DFT results

- Sr6AsP2At3 (C2/m): SCAN calculated VBM–CBM gap 1.95 eV
- Pt6ZnSb (P4/mmm), +2.4% biaxial strain in the (001) plane: DFT-r2SCAN ε<sub>zz</sub> (z normal to the (001) plane) -3.135 %
- C<sub>12</sub>H<sub>12</sub>CrO<sub>6</sub> (R3), under 1.5 GPa pressure: PET-OMAD-S+D3(BJ) (machine-learned potential) cell volume per atom 8.8 A^3/atom; vs experimental value: C12H12CrO6 (R3) at ambient pressure: volume 10.30 Å³/atom (293 K, diffraction)
- FePt2 (I41/amd), no spin: DFT-r2SCAN cell volume per atom 13.6 A^3/atom
- α-cristobalite SiO2 (P41212): DFT-PBEsol direction-averaged hole mass m<sub>h</sub> (harmonic mean) 1.808 m_0
- CsGeO<sub>6</sub>Br (P312), same cell size and shape as CsGeO<sub>6</sub>I: DFT-HSE06 calculated VBM–CBM gap 3.16 eV
- CoNi<sub>2</sub>In<sub>4</sub> (R-3m): DFT-r2SCAN formation enthalpy 0.00 eV/atom
- ordered Zn<sub>1.5</sub>Cd<sub>0.5</sub>GaNO<sub>2</sub> (P1), uniaxial strain ∥ [100]: +1.5%: DFT-r2SCAN direction-averaged hole mass m<sub>h</sub> (harmonic mean) 0.483 m_0, energy difference ΔE with respect to the unstrained lattice 1.819 meV/atom, σ (uniaxial, tension positive) 3.241 GPa
- Cu<sub>2</sub>CdGeS<sub>4</sub> (P1): WC (remark: doubtful: it includes the strain energy of another functional's geometry) formation enthalpy -0.44 eV/atom
- Pt<sub>2</sub>NiCo<sub>3</sub> (C2/m): PET-OMat-S (machine-learned potential) arithmetic mean of the Voigt and Reuss shear moduli 95.26 GPa, E<sub>VRH</sub> 243.9 GPa, VRH Poisson's ratio 0.280, polycrystalline longitudinal sound velocity 4.779 km/s, speed of sound (shear waves, polycrystal) 2.642 km/s, Debye temperature Θ<sub>D</sub> from the average sound velocity 375.8 K
- ZnCuMo<sub>2</sub>O<sub>8</sub> (P-1), under 8 GPa pressure: DFT-r2SCAN cell volume per atom 10.5 A^3/atom
- Au<sub>2</sub>HgSiS<sub>2</sub>Se<sub>2</sub> (Fmm2): PBEsol+D3 formation enthalpy -0.15 eV/atom
- RbCd<sub>4</sub>Bi<sub>3</sub> (P4/mmm): TM cell volume per atom 31.5 A^3/atom
- B<sub>7</sub>NAs<sub>6</sub> (I-4m2): DFT-r2SCAN formation enthalpy 0.01 eV/atom
- Ga<sub>3</sub>Al<sub>5</sub>N<sub>7</sub>Sb (P3m1): DFT-HSE06 DOS within ~0.4 eV of E<sub>F</sub> 0.048 states/eV per atom
- In<sub>3</sub>P<sub>2</sub>Sb (I4/mmm): DFT-r2SCAN formation enthalpy -0.01 eV/atom
- Ti2Cr2CN3 (Cmm2): DFT-PBEsol cell volume per atom 8.9 A^3/atom
- Nb2NiBi (P21/m): DFT (LDA) DOS within ~0.2 eV of E<sub>F</sub> 0.869 states/eV per atom
- ordered Mg<sub>0.25</sub>Cd<sub>0.75</sub>S<sub>0.5</sub>Se<sub>0.5</sub> (R3m): DFT-r2SCAN average electron effective mass 0.23 m_0
- CaPdGa (P21/c), +3% biaxial strain in the (100) plane: DFT-HSE06 calculated VBM–CBM gap 0.00 eV
- CaInVF<sub>6</sub> (P312), uniaxial strain ∥ [0001]: -1%: DFT-HSE06 calculated VBM–CBM gap 3.39 eV
- Rb<sub>3</sub>RhO<sub>4</sub> (I4/mmm): MACE-MPA-0 (machine-learned potential) (remark: without LO-TO splitting) top zone-centre optical mode 676 cm⁻¹
- MgY<sub>2</sub>Ni<sub>9</sub> (R3m), biaxial ε<sub>∥</sub> = +0.75%, (10-10) plane: SevenNet-0 (machine-learned potential) cell volume per atom 14.0 A^3/atom
- Co<sub>7</sub>Ga (I4/mmm): rMS-RPBEl DOS within ~0.2 eV of E<sub>F</sub> 0.628 states/eV per atom, spin polarization around the Fermi energy -45.20 %, maximum spin magnetic moment on a single atom 1.758 Bohr magnetons
- GeSb<sub>2</sub>Te<sub>4</sub> (R3m), +2.25% [1-100]/[0001] shear strain: rev-vdW-DF2 energy difference ΔE with respect to the unstrained lattice 0.682 meV/atom, shear stress 0.323 GPa
- GdNiO2 (P4/mmm), at 4 GPa: DFT-PBEsol cell volume per atom 11.3 A^3/atom
- In3Al2N2As3 (R3m): DFT-r2SCAN cell volume per atom 20.6 A^3/atom
- alpha-B (R-3m), +2.4% (11-20) biaxial strain, out-of-plane dimension fixed: optB88-vdW direction-averaged hole mass m<sub>h</sub> (harmonic mean) 0.317 m_0; vs experimental value: unstrained B (β-rhombohedral, R-3m): hole mass 1.8 m_e
- Al4W2Mo3 (P-3m1): PET-OMAD-S (machine-learned potential) formation enthalpy 0.07 eV/atom
- CaCdPH (P63mc), +1% biaxial strain in the (0001) plane: PET-OMat-S (machine-learned potential) cell volume per atom 19.5 A^3/atom
- Ru<sub>5</sub>Rh<sub>3</sub> (Im-3m): PET-OMat-S (machine-learned potential) (remark: doubtful: the cell is unstable against strain in DFT) elastic stiffness c11 48.55 GPa, elastic stiffness c12 331.9 GPa, elastic stiffness c44 156.0 GPa
- Au<sub>2</sub>Ag<sub>4</sub>Sn<sub>3</sub> (P-1): PET-OMAD-S (machine-learned potential) (remark: without LO-TO splitting) top zone-centre optical mode 145 cm⁻¹